DFT results

When Cr5B3 (I4/mcm) is measured, the formation enthalpy is -248.9 kJ/mol (tetragonal, 298 K). PBE predicts that tetragonal chromium boride (Cr5B3) in I4/mcm has an enthalpy of formation of -0.42 eV atom⁻¹. Experimentally, ReCl3 (R-3m) has a volume of 26.13 Å³/atom (diffraction). r2SCAN predicts that rhombohedral rhenium chloride (ReCl3) in R-3m has a volume per atom of 27.7 Å3/atom.